Calculated properties

Crystal, Symmetry, Case, observed, Functional, Remark, Highest zone-center phonon [cm⁻¹]
HfMoCSi, "R3m, #160", -, -, SevenNet-l3i5 (machine-learned potential), without LO-TO splitting, 583
B2 TiRu, -, +1.2% uniaxial strain along [110], -, PW91, without LO-TO splitting, 218
ScBiO2S, "I4mm, #107", -, -, MACE-MPA-0+D3(BJ) (machine-learned potential), without LO-TO splitting, 535
zinc-blende Si0.5Ge0.5, -, -, "Si0.5Ge0.5 (diamond-type random alloy, Fd-3m): highest zone-centre phonon 490 cm⁻¹ (film, 300 K, Raman scattering)", MACE-MPA-0 (machine-learned potential), without LO-TO splitting, 316